We ran GGA-PBEsol on TaNb2P3 (Cm) (+3% shear strain between [001] and [010]) and found that its calculated energy band gap is 0.00 eV.
When orthorhombic Rb2VO3F (Pnma) is calculated with PBE+U, the unit-cell edge length a is 8.368 Å, the b is 6.492 Å and the unit-cell parameter c is 10.91 Å.
When cubic cadmium oxide CdO (Fm-3m) (under 3 GPa pressure) is calculated with TPSS (remark: doubtful), the density of states within about 0.2 eV of the Fermi energy is 0.039 states/eV per atom.
When GaAlO3 (R3c) (+0.5% biaxial strain in the (0001) plane) is calculated with HSE06@PBE, the calculated energy band gap is 5.90 eV. In the lab, GaAlO3 (alloy, R-3c) shows a band gap of 6.45 eV (film, XPS energy-loss onset).
We ran GGA-PBE on Ca2TiRuO6 (I4/m) (on the lattice of Sr2TiRuO6) and found that its electronic density of states at the Fermi level N(EF) is 0.271 states/eV per atom, its spin polarization around the Fermi energy is -100 % and its maximum local spin moment is 1.393 μB.
We ran GW (G0W0@PBE) on rock-salt NaF (Fm-3m) (+4.5% shear strain between [001] and [110]) and found that its calculated minimum direct energy gap is 10.21 eV. Measurements on unstrained NaF (Fm-3m) find a band gap of 11.5 eV (approximate).
When rhombohedral ordered Cd0.5Zn0.5Te (R3m) is calculated with Stillinger-Weber (force field), the V/N is 31.0 A^3/atom.
We ran rev-vdW-DF2 on trigonal ordered W0.5Mo0.5Se0.5S0.5Te (P3m1) ((0001) biaxial strain, ε = +4.5%) and found that its average in-plane stress (σxx + σyy)/2 (tensile > 0) is 7.383 GPa.